Calculated properties

At the PET-OMAD-S+D3(BJ) (machine-learned potential) level, CO2 (Pa-3, No. 205) (at a pressure of 6 GPa) shows a lowest ω_opt(Γ) (< 0 if imaginary) of 103.9 cm⁻¹.
At the DFT-r2SCAN level, wolframite-type NiMoO4 (-3% (001) biaxial strain) (remark: not the ground state) shows an atomic volume of 10.1 A^3/atom.
According to BEEF-vdW, Au2HgSiSSe3 (Cm, No. 8) has a transverse wave speed c_T in a polycrystalline solid of 0.966 km/s and a θ_D^el of 106.3 K.
According to GFN1-xTB (tight binding), BN (P-6m2) (+1% uniaxial strain along [0001]) (remark: without LO-TO splitting) has a top zone-centre optical mode of 1255 cm⁻¹. In the lab, unstrained BN (hexagonal, AA' stacking, P63/mmc) shows a highest zone-centre phonon of 1366 cm⁻¹ (Raman spectroscopy).
According to DFT-PBEsol, CuNbF6 (Fm-3m, No. 225) (remark: doubtful) has a directionally averaged hole effective mass (harmonic mean) of 2.500 m₀.
At the DFT-r2SCAN level, HfSn2O6 (P-31m) shows an atomic volume of 12.1 A^3/atom.
According to LAK, CrCdInF6 (P312) (on the lattice of MoCdInF6) has a largest local magnetic moment (spin contribution) of 2.851 Bohr magnetons.
At the DFT-r2SCAN level, CdHg2Zn2S5 (I-4m2, No. 119) shows a theoretical minimum direct band gap of 0.963 eV.
According to DFT-HSE06, Zn3S2Te (P3m1, No. 156) (-1.5% (0001) biaxial strain) has a theoretical minimum direct band gap of 1.204 eV.
According to DFT (LDA), TiMnIrSn (F-43m, No. 216) (remark: doubtful: the gap is so narrow that the bands may be crossed or inverted) has a theoretical E_gap of 0.06 eV.
According to HISS, ScSbNi2O6 (R3, No. 146) (remark: not the ground state) has an atomic volume of 10.7 A^3/atom.
According to HISS, TlInZnSiTe4 (I222, No. 23) (uniaxial [100] strain of +1%) has a theoretical E_gap of 0.69 eV.
At the PBEsol+DMFT level, beta-MoSi2 (P6222) shows a largest long-lived d-shell local moment in the paramagnetic state of 0.000 Bohr magnetons and a largest instantaneous d-shell moment m_inst of 1.677 Bohr magnetons.
According to r²SCAN+rVV10, GeBi2S2Te2 (R3m, No. 160) has a formation energy of -0.30 eV atom⁻¹.
According to DFT-PBEsol, Mg2Si2As3P (C2) (remark: doubtful) has a static relative permittivity of 12.3.
According to vdW-DF-cx+U, MgZn3Se4 (R3m) has a theoretical E_gap of 1.66 eV.
At the RS-DDH level, CdY2O4 (Cmcm, No. 63) shows a theoretical minimum direct band gap of 4.984 eV.
According to PET-MAD-S 1.6 (machine-learned potential), Ag3AuSe2 (R32, No. 155) (uniaxial [11-20] strain of +2%) (remark: without LO-TO splitting) has a top zone-centre optical mode of 201 cm⁻¹.
At the DFT-HSE06 level, BaNiSnGe2 (I4mm, No. 107) shows a theoretical E_gap of 0.00 eV.
At the MACE-MPA-0 (machine-learned potential) level, La2Ni2AsP (P-6m2, No. 187) shows a bulk modulus B_0 of 96 GPa.
At the DFT-PBEsol level, Lu5YO9 (P3m1, No. 156) shows a theoretical minimum direct band gap of 3.913 eV.
According to MACE-MPA-0 (machine-learned potential), Ti6Al3C2N (Cm, No. 8) (+2.4% (010) biaxial strain) (remark: without LO-TO splitting) has a top zone-centre optical mode of 628 cm⁻¹.
According to HISS, ZnPt2Ga (I4/mmm, No. 139) has a theoretical E_gap of 0.00 eV.
According to DD-r²SCANH, tetragonal KN3 (I4/mcm) (-3% uniaxial strain along [100], other dimensions held) has a theoretical E_gap of 7.66 eV.